AgAu6Al2 (C2/m); DFT-r2SCAN; atomic volume: 18.9 Å³ per atom
Au4PtPd4 (I4/mmm, tetragonal); DFT-r2SCAN; intensity reflection coefficient at 450 nm: 56 %; intensity reflection coefficient at 550 nm: 62 %; intensity reflection coefficient at 633 nm: 66 %; intensity reflection coefficient at 650 nm: 67 %
Ca8Sb5Te (I-4, tetragonal); r2SCAN+rVV10; electric field gradient V_zz at Te: 4.75 ×10²¹ V/m²; asymmetry parameter η of the Te EFG tensor: 0.00
PdAg3Au8 (P-1); DFT-r2SCAN; electronic DOS at the Fermi energy: 0.26 per eV per atom
Zn2IrMg3 (P2/m, monoclinic); DFT-r2SCAN; intensity reflection coefficient at 450 nm: 64 %; intensity reflection coefficient at 550 nm: 70 %; intensity reflection coefficient at 633 nm: 72 %; intensity reflection coefficient at 650 nm: 72 %
C20H36Cl2CuN12O8 (P-1, triclinic); r2SCAN+rVV10; electric field gradient V_zz at Cu: -7.23 ×10²¹ V/m²; asymmetry parameter η of the Cu EFG tensor: 0.11; absolute value of the nuclear quadrupole coupling constant of copper: 38.5 MHz; maximum copper nuclear quadrupole resonance (NQR) frequency: 19.3 MHz; electric field gradient V_zz at Cl: 0.51 ×10²¹ V/m²; asymmetry parameter η of the Cl EFG tensor: 0.73
Hf2Pd2Au2InAl (P-4m2); DFT-r2SCAN; modulus of rigidity (G): 28.6 GPa; Young modulus: 80.9 GPa; transverse contraction ratio: 0.41; mass density: 13 g/cm3; hydrostatic bulk modulus: 157 GPa; universal anisotropy factor A_U: 4.2
IrFeSrP2 (I-4m2, tetragonal); DFT-r2SCAN; atomic volume: 18.2 Å³ per atom
ordered Ba0.5Sr0.5As (P-62m, hexagonal); r2SCAN+rVV10 shifted to the HSE06 gap; long-wavelength refractive index: 2.71; electronic part of the relative permittivity (ε_el): 7.33; refractive index at a wavelength of 589 nm: 3.37; static electronic birefringence: 0.522; birefringence Δn at 589 nm: 1.202; direct absorption edge (α = 1 μm⁻¹): 1.69 eV
KCrO2 (R-3m); r2SCAN+U; effective mass of electrons: 3.40 m_e
Ni2TiP2 (P-3m1, trigonal); DFT-r2SCAN; absolute value of the nuclear quadrupole coupling constant of nickel: 10.9 MHz; maximum nickel nuclear quadrupole resonance (NQR) frequency: 5.46 MHz; electric field gradient V_zz at P: 0.80 ×10²¹ V/m²; asymmetry parameter η of the P EFG tensor: 0.00
LuRhSn (P-62m); DFT-r2SCAN; ρλ figure of merit along the worst transport axis: 21.8 ×10⁻¹⁶ Ω m²
AlPdTh (P-62m, hexagonal); DFT-r2SCAN; electric field gradient V_zz at Th: -24.9 ×10²¹ V/m²; asymmetry parameter η of the Th EFG tensor: 0.79; absolute value of the nuclear quadrupole coupling constant of thorium: 1870 MHz; maximum thorium nuclear quadrupole resonance (NQR) frequency: 512 MHz; electric field gradient V_zz at Al: 0.79 ×10²¹ V/m²; asymmetry parameter η of the Al EFG tensor: 0.80
CaNa4P2 (R-3m, rhombohedral); DFT-r2SCAN; r2SCAN band gap without spin-orbit coupling: 1.50 eV
C5H8AgBrN2 (C2/m, monoclinic); r2SCAN+rVV10; atomic volume: 10.8 Å³ per atom; vs measured: volume = 11.50 Å³/atom (293 K, diffraction)
BiGaPt2Hf2 (I-42d, tetragonal); DFT-r2SCAN; calculated E_g^dir: 0.95 eV; calculated E_g^SOC: 0.83 eV